Computed values

Measurements on CuAlS2 (I-42d) find a volume of 18.38 Å³/atom (diffraction). HSE06 predicts that chalcopyrite CuAlS<sub>2</sub> has a cell volume per atom of 19 Å³/atom.
rVV10 gives rhombohedral Ge<sub>3</sub>In<sub>2</sub>S<sub>6</sub> (space group R3m) a cell volume per atom of 23 Å³/atom.
LDA gives trigonal Al<sub>3</sub>BP<sub>3</sub>Sb (space group P3m1) (at 2 GPa) a cell volume per atom of 19 Å³/atom.
In experiments on CdF2 (Fm-3m), the volume is 13.03 Å³/atom (diffraction). r2SCAN+D4 gives fluorite CdF2 (space group Fm-3m) a cell volume per atom of 13 Å³/atom.